Calculated properties

Experiment gives unstrained HgSe (F-43m) a band gap of 0.0 eV (zero-gap material). GW (G₀W₀@PBE) predicts that cinnabar-type HgSe ((0001) biaxial strain, ε = +1%) has a calculated bandgap energy of 1.09 eV.
GW (G₀W₀@PBE) predicts that rhombohedral CsGeCl$_3$ has a calculated bandgap energy of 3.76 eV.
Measurements on GaAlO3 (alloy, R-3c) find a band gap of 6.45 eV (film, XPS energy-loss onset). DFT (LDA) gives rhombohedral GaAlO$_3$ (R-3) a calculated bandgap energy of 4.01 eV.
In the lab, unstrained Ga2PAs (alloy, F-43m) shows a band gap of 2.0 eV (300 K). DFT-PBE predicts that Ga2PAs (Cm) (+4.5% biaxial strain in the (001) plane) (remark: doubtful: the gap is so narrow that the bands may be crossed or inverted) has a calculated bandgap energy of 0.13 eV.
DFT-PBEsol predicts that tetragonal Mg$_5$LaY$_4$ (P4/mmm) (uniaxial ε_[100] = -1.5%, ε$_⊥$ = 0) has a calculated bandgap energy of 0.00 eV.
HSEsol gives a sheet of ScSbSe$_2$Te a calculated bandgap energy of 1.02 eV.
hybrid DFT (HSE06) gives orthorhombic Sc$_2$InYN$_4$ (Cmmm) a calculated bandgap energy of 1.85 eV.
PBE+D3(BJ) gives Mo₄SSeTe₆ (Pm, No. 6) (uniaxially strained by +0.5% along [010]) a calculated bandgap energy of 0.32 eV.
In experiments on unstrained AgInO2 (R-3m), the band gap is 2.0 eV. DFT-PBE predicts that orthorhombic AgInO$_2$ (Pmc2$_1$) (at the lattice parameters of AgBiO$_2$) has a calculated bandgap energy of 0.00 eV.
DFT-PBE predicts that cubic Zn$_4$WO$_7$ (F-43m) has a calculated bandgap energy of 2.72 eV.
PBE0@PBE predicts that orthorhombic ordered Ga$_{0.5}$Al$_{0.5}$N (Pna2$_1$) has a calculated bandgap energy of 5.06 eV.
HSE06@PBE predicts that rhombohedral Zn$_2$SnGeO$_6$ (R3) (at 16 gigapascals) has a calculated bandgap energy of 3.99 eV.
revTPSS gives Sb3B5As8 (Pm) a calculated bandgap energy of 0.00 eV.
hybrid DFT (HSE06) predicts that trigonal Rb$_4$GaVF$_{12}$ (P-3m1) ([0001] axis strained uniaxially by +3%) has a calculated bandgap energy of 2.89 eV.
DFT (r2SCAN) predicts that tetragonal Pb$_3$Sn$_2$MgS$_6$ (P4mm) (at 0.5 gigapascals) has a calculated bandgap energy of 0.38 eV.
PBE0@PBE predicts that rhombohedral CaCN$_2$ (R-3m) (under biaxial strain of +1% in the (0001) plane, other dimensions fixed) has a calculated bandgap energy of 5.53 eV.
HSE06@PBE predicts that orthorhombic HfSi$_2$O$_6$ (C222) (at 12 gigapascals) has a calculated bandgap energy of 6.41 eV.
hybrid DFT (HSE06) gives SnHfSi2O8 (Pm) (Pm order with 22% unlike pairs) (remark: doubtful: a label or description may not fit the structure that was computed) a calculated bandgap energy of 4.12 eV.
hybrid DFT (HSE06) predicts that hexagonal LiFeN (P6$_3$mc) ([0001] axis strained uniaxially by -0.75%) has a calculated bandgap energy of 0.91 eV.
DFT (r2SCAN) gives orthorhombic ordered Ta$_{0.5}$Nb$_{0.5}$O$_2$ (Pmmm) (at 9 gigapascals) a calculated bandgap energy of 0.00 eV.
r²SCAN+rVV10 predicts that orthorhombic GePb$_3$C$_4$ (Pmm2) has a calculated bandgap energy of 0.00 eV.
GW (G₀W₀@PBE) gives MgCdZnO3 (Imm2) (+3% uniaxial strain along [100]) a calculated bandgap energy of 1.74 eV.
Experiment gives BaSrTi2O6 (alloy, Pm-3m) a band gap of 3.46 eV (film, optical absorption edge). DFT-PBE gives cubic BaSrTi$_2$O$_6$ (Fm-3m) ((001) biaxial strain, ε = +1.5%) a calculated bandgap energy of 1.76 eV.
HSE06@PBE gives Li5Cl4Br (Immm) (-1.2% biaxial strain in the (010) plane) a calculated bandgap energy of 6.92 eV.